Calculated properties

NbYO4 [P2/c]
functional: DFT (PBEsol)
lattice constant a: 5.090 Å
lattice constant b: 5.394 Å
lattice constant c: 5.281 Å
density: 5.662 g/cm³
mean distance to the nearest neighbour: 1.967 Å
β of the conventional cell: 96.10 °
expt.: NbYO4 (β-fergusonite, C2/c): density 5.57 g/cm³ (calculated from cell)

beta-V2H [C2/m]
functional: DFT (PBE)
lattice constant a: 4.433 Å
lattice constant b: 2.954 Å
lattice constant c: 4.453 Å
expt.: a = 4.457, b = 3.002, c = 4.476 Å (powder, 300 K, on the paper's own axes)

TiCoSb [R3m], Ge substituting for Sb, under -2% of biaxial strain in the (111) plane (on the ordered crystal's own axes), 1 in 8
functional: DFT (PBEsol)
lattice constant a: 4.031 Å
lattice constant c: 10.20 Å
mean distance from the doped site to its 4 nearest neighbours: 2.454 Å
change in volume per atom: -0.598 %

InHf2C MAX phase, C-site B (B_C), x_B = 25%
functional: r2SCAN meta-GGA
lattice constant a: 3.332 Å
lattice constant c: 14.85 Å
mean distance from the doped site to its 6 nearest neighbours: 2.310 Å
change in volume per atom: 1.783 %